Simulation summary

Q: What does PET-OMAD-S (machine-learned potential) give for Cd2Zn3S4Te in R3m?
A: The lowest zone-centre optic mode frequency (negative when imaginary) is 24.10 cm⁻¹.

Task: estimate the SevenNet-l3i5 (machine-learned potential) result for In₆O₃N₂ in C2/m, #12.
Answer: formation energy per atom -0.4 eV/atom

Task: estimate the PET-OMat-S (machine-learned potential) result for Sr4Ni3P in Pmm2.
Answer: incompressibility 32 GPa

Q: What does r2SCAN+D4 give for C₆H₈Cl₆Cu₂N₄ in P1̄, #2 ((001) in-plane biaxial strain of -2.4%) (remark: not the ground state)?
A: The net magnetization is 0.1 μB per atom.

Q: What does TPSS give for marcasite iron disulfide (uniaxial [010] strain of -1.2%)?
A: The electron effective mass m* is 1.60 m_0.

Task: estimate the PBEsol result for Sc2Hf5ZrN8 in I4/mmm (at 2 GPa).
Answer: V/N 11 Å^3/atom

Q: What does PBEsol give for Co4Al3 in I4/mmm?
A: The density ρ is 6.382 g/cc, the mean nearest-neighbour distance is 2.422 Å, the cell length a is 2.895 Å, the c is 19.67 Å and the avg. NN distance at the Co site (14 neighbors) is 2.628 Å.

Measurements on unstrained NbAu2 (P6/mmm) find a volume of 16.69 Å³/atom (diffraction).
Q: What does r2SCAN give for NbAu2 in P6/mmm (+2% biaxial strain in the (0001) plane)?
A: The V/N is 18 Å^3/atom.

Task: estimate the Hartree-Fock+SOC result for AgAu₃In₄O₈ in R3̄m, #166.
Answer: calculated smallest direct gap 8.492 eV

Task: estimate the HSEsol result for Y₃PtCd₂ in P3̄m1, #164.
Answer: calculated E_gap 0.0 eV

Task: estimate the LDA result for C₂I₄O₂Pt₂ in C2/c, #15.
Answer: calculated E_gap 1.5 eV

Q: What does r2SCAN give for CoCuO4 in I41md (at 12 GPa)?
A: The V/N is 9 Å^3/atom.

Task: estimate the SevenNet-0 (machine-learned potential) result for magnesium hexafluorozirconate (MgZrF₆) in P4/mmm, #123 ((001) in-plane biaxial strain of +1.6%).
Answer: ΔE vs. the undeformed cell 6.118 meV/atom and mean in-plane stress (negative in compression) 3.446 GPa

Experimentally, unstrained MgSc2S4 (Fd-3m) has a band gap of 3.0 eV (powder, 300 K, optical).
Q: What does LDA give for magnesium scandium sulfide (MgSc₂S₄) in R3̄m, #166 (shear strain of +3.6% between the [112̄0] and [11̄00] directions)?
A: The calculated smallest direct gap is 2.100 eV.

Task: estimate the PBEsol result for W11Ru in Immm.
Answer: DOS near EF (about ±0.4 eV) 0.673 states/eV per atom

Q: What does r2SCAN give for Sr₄Ti₃O₁₀ in I4/mmm, #139 (under 3 GPa pressure)?
A: The electron effective mass m* is 0.65 m_0.